Simulation summary

Ba3(BO3)2 in R-3c, rhombohedral / r²SCAN / volume 16 Å³ per atom
CdInAsTe in R3m, rhombohedral / r2SCAN+rVV10 / volume 31 Å³ per atom
RhZn16Sn15As24N8 in P1, triclinic / r²SCAN / volume 21 Å³ per atom
Sc2Co3Si in P6_3/mmc, hexagonal / r²SCAN / volume 14 Å³ per atom [measured: volume 13.96 Å³/atom (diffraction)]